| crystal | symmetry | case | method | calculated band gap [eV] | measured |
|---|---|---|---|---|---|
| Sn3S5Se | R3, rhombohedral | sheet, N = 3 layers | HSE06@PBE | 2.0 | - |
| B2 RuTi | Pm-3m | (110) surface, 4.4 Å film | DFT (r2SCAN) | 0.0 | bulk RuTi (B2, Pm-3m): band gap 0 eV (a metal, no gap) |
| ordered Zn0.75Cd0.25Se | P-43m, cubic | - | HSE06@PBE | 2.0 | Zn0.75Cd0.25Se (alloy, F-43m): band gap 2.46 eV (film, 15 K, photoluminescence) |
| zirconium tantalum nitride (ZrTaN2) | P-3m1, trigonal | (10-10) face, d_slab = 5.2 Å | optB88-vdW | 0.0 | - |
| PbC2O4 | P-1, triclinic | sheet, N = 2 layers | LAK | 3.3 | - |
| indium boride (In2B) | Pnnm, orthorhombic | - | DFT (PBE) | 0.0 | - |
| ordered LiTa0.5Nb0.5O3 | R3, rhombohedral | - | hybrid DFT (HSE06) | 5.1 | - |
| ordered Sc0.8In0.2N | I4/m, tetragonal | - | DFT (PBE) | 1.0 | - |
| CdZnSn2O6 | R3 | - | DFT (PBE) | 1.1 | - |
| CsRbSnBr6 | F-43m | - | hybrid DFT (HSE06) | 2.4 | - |
| indium antimonide (InSb) | - | (110) film, thickness ≈ 9 Å | DFT (r2SCAN) | 1.0 | - |
| Tl2Ti2AsPSe10 | Cm | - | DFT (PBEsol) | 0.8 | - |